First-principles data

nickel by PBEsol => elastic constant C12 183.8 GPa, elastic constant C44 147.3 GPa, largest spin moment on one atom 0.605 μB, Poisson's ratio (Hill average) 0.297, longitudinal speed of sound in a polycrystal 6.285 km/s, transverse speed of sound in a polycrystal 3.377 km/s; vs lab value: C12 147.3 GPa (cubic, single crystal, 298 K), C44 118 GPa (fcc, single crystal, 298 K), ordered moment 0.6 μB (for Ni, reduced to saturation at 0 K), Poisson's ratio 0.31 (fcc, 298 K), longitudinal speed of sound 5630 m/s (from measured elastic properties), transverse speed of sound 3080 m/s (fcc)